Calculated properties

cubic SnK₂H₆ (space group Fm3̄m, No. 225) / MS2 / calculated band gap 1.87 eV
orthorhombic Al₉NbTi₂ (space group Fmmm, No. 69) / HSEsol / calculated band gap 0.00 eV
monoclinic TaYBa₂O₆ (space group C2/m, No. 12) / M05 / calculated band gap 6.19 eV; vs observed: TaYBa2O6 (Fm-3m): band gap = 4.6 eV (powder, diffuse reflectance)
tetragonal LaPtGe₂Sn (space group I4mm, No. 107) / AM05 / calculated band gap 0.00 eV